According to PET-MAD-S 1.6 (machine-learned potential), a neutral Mg vacancy (next to 2 Al and 10 Mg) in Mg14AlBi in P-6m2 (32-atom cell, from the pure elements) has a formation energy E_f of 0.86 eV.
At the PBEsol level, niobium metal shows an electronic DOS in a window of about ±0.2 eV centered on the Fermi energy of 1.548 states/eV per atom and an average electron speed at the Fermi level of 5.512 10⁵ m/s.
At the LDA level, GaBP2(11-20) surface in R3m (5.3 Å film) (remark: doubtful: it includes the strain energy of another functional's geometry) shows a γ_surf of 1.00 J m⁻².
At the PBEsol level, the (100) surface of TiNbO4 in I-4m2 (5.9 Å film) shows a theoretical energy band gap of 0.00 eV.
At the PBE+D3(BJ) level, S substituting for Te in InNbSe2Te2 in P2/m (1 in 8) shows an energy of substitution of -0.69 eV.
According to PET-OMat-S (machine-learned potential), Pt substituting for Au in FePd6Au in P4/mmm (1 in 4) has an energy of substitution of 0.18 eV.
According to PBE, a neutral Ti vacancy in TiNb3Al2C2 in P3m1 (32-atom cell) has an electronic DOS in a window of about ±0.4 eV centered on the Fermi energy of 0.386 states/eV per atom.
At the r2SCAN+D3(BJ) level, Sn4TeSSe6 in Cm (remark: doubtful: it includes the strain energy of another functional's geometry) shows a formation energy per atom of -0.41 eV per atom.
At the LDA level, neutral Mo on the Te site in MoSeTe in P-6m2 (24-atom cell, from the pure elements) (remark: doubtful: it includes the strain energy of another functional's geometry) shows a formation energy E_f of 4.35 eV.
At the PBE level, Co2FeAl in P4/mmm shows a volume per atom of 11.7 Å³/atom.
At the PBE level, InGaPAs(11-20) surface in R3m (8.3 Å film) shows a γ_surf of 0.54 J m⁻².
At the LDA level, neutral Te on the Sb site (site 2 of 2) in a sheet of GST-124 (28-atom cell) (remark: doubtful) shows an electron work function of 5.31 eV.
According to r2SCAN, zinc blende cadmium(II) sulfide in F-43m has a Hill shear modulus of 17.29 GPa, a Hill Young's modulus EH of 47.39 GPa, an elastic constant C11 of 73.64 GPa, an elastic constant C12 of 54.68 GPa, an elastic constant C44 of 25.83 GPa and a Poisson's ratio from the Hill-averaged bulk and shear moduli of 0.370. Experimentally, CdS (P63mc) has a shear modulus of 15 GPa, a Young's modulus of 41 GPa (polycrystal, 298 K) and a Poisson's ratio of 0.364 (isotropic average of measured elastic constants).
According to HSE06, a sheet of In2TeS (remark: doubtful) has a conduction band minimum below the vacuum level of 3.87 eV.
According to PET-OMAD-S (machine-learned potential), the neutral P vacancy in titanium monophosphide in Fm-3m (32-atom cell, P-rich) has a formation energy E_f of 2.57 eV.
According to PBE+D3(BJ), In2GaPSb2 in Imm2 has a volume per atom of 29.7 Å³/atom.
According to r2SCAN, Fe substituting for Mo in HfZrWMo3 in R3m (1 in 12) (remark: doubtful: it includes the strain energy of another functional's geometry) has an energy of substitution of 0.59 eV.
According to PBE, the (0001) surface of ilmenite-type LiTaO3 in R-3 (4.8 Å film) has a conduction band minimum below the vacuum level of 2.09 eV.
At the WC level, the (0001) surface of α-quartz GeO2 in P3121 (7.5 Å film) shows a theoretical energy band gap of 2.52 eV. Experiment gives bulk GeO2 (hexagonal, quartz type, P3121) a band gap of 6.6 eV.
At the rVV10 level, GeSb2Se2Te2 in R3m (remark: without LO-TO splitting) shows an ω_max(Γ) of 176 cm⁻¹.
According to LDA (VWN), Te-site Bi (site 2 of 3) in a sheet of ordered Sb2Se1.5Te1.5 (16.7% Bi) (remark: doubtful: the moment doesn't fit the electron count, so bands are partly filled on this k-mesh) has a theoretical largest gap near EF of 0.340 eV and a theoretical HOMO-LUMO gap of 0.000 eV.
At the PBEsol level, the (11-20) surface of TaNbN2 in P-6m2 (10.3 Å film) shows an avg. NN distance rNN of 2.115 Å, a height difference between the highest and lowest nuclei in the film of 8.821 Å and a minimum distance between any two atoms of 2.001 Å.
At the PBE0@PBE level, chalcopyrite silver gallium diselenide(110) surface (6.3 Å film) shows an ionization potential of 6.81 eV.
According to PBEsol, InBiGaAlSb4(100) surface in I-4 (15.9 Å film) (remark: doubtful: the cell's symmetry or starting geometry may have kept it from a lower structure) has an ionization potential of 4.52 eV.